Simulation summary

When ordered Ge$_{0.25}$Si$_{0.75}$ [P3m1] (with the lattice vectors of SnSi$_{3}$) is calculated with PBEsol (remark: without LO-TO splitting), the maximum zone-center phonon frequency (no LO-TO splitting) is 431 cm^-1. Measurements on Ge0.25Si0.75 (diamond-type random alloy, Fd-3m) find a highest zone-centre phonon of 502 cm⁻¹ (film, 300 K, Raman scattering).
We ran PET-OMAD-S (machine-learned potential) on TaNb$_{5}$C$_{6}$ [P$\bar{6}$m2] (remark: without LO-TO splitting) and found that its maximum zone-center phonon frequency (no LO-TO splitting) is 662 cm^-1.
When BiSbSe$_{2}$Te [R3m] is calculated with PBE+D3(BJ) (remark: without LO-TO splitting), the maximum zone-center phonon frequency (no LO-TO splitting) is 177 cm^-1. In the lab, it shows a highest zone-centre phonon of 186.6 cm⁻¹ (5 K, polarised Raman scattering).
We ran PBEsol on Al$_{6}$P$_{5}$As [P3m1] (remark: without LO-TO splitting) and found that its maximum zone-center phonon frequency (no LO-TO splitting) is 472 cm^-1.
When PbSnO$_{3}$ [P4mm] is calculated with WC (remark: without LO-TO splitting), the maximum zone-center phonon frequency (no LO-TO splitting) is 642 cm^-1.
When L12 AuAg$_{3}$ is calculated with EAM (force field) (remark: without LO-TO splitting), the maximum zone-center phonon frequency (no LO-TO splitting) is 172 cm^-1.
We ran PET-MAD-S 1.6 (machine-learned potential) on BaHfPBi [R3m] (remark: without LO-TO splitting) and found that its maximum zone-center phonon frequency (no LO-TO splitting) is 246 cm^-1.
When ZrCoP [F$\bar{4}$3m] is calculated with MACE-MPA-0 (machine-learned potential) (remark: without LO-TO splitting), the maximum zone-center phonon frequency (no LO-TO splitting) is 272 cm^-1.
We ran LDA on rock-salt SrSe [Fm-3m] (remark: without LO-TO splitting) and found that its maximum zone-center phonon frequency (no LO-TO splitting) is 143 cm^-1. Experimentally, it has a zone-centre TO phonon of 141 cm⁻¹.
When ordered Sn$_{0.5}$Ge$_{0.5}$Se [R$\bar{3}$m] (+3.6% [11$\bar{2}$0] uniaxial strain, lateral dimensions fixed) is calculated with PBEsol (remark: without LO-TO splitting), the maximum zone-center phonon frequency (no LO-TO splitting) is 150 cm^-1.
We ran PET-OMAD-S (machine-learned potential) on TlCN2 [P63/mmc] (remark: without LO-TO splitting) and found that its maximum zone-center phonon frequency (no LO-TO splitting) is 1928 cm^-1.
When Hg$_{6}$SSe$_{5}$ [P3m1] is calculated with Stillinger-Weber (force field) (remark: without LO-TO splitting), the maximum zone-center phonon frequency (no LO-TO splitting) is 334 cm^-1.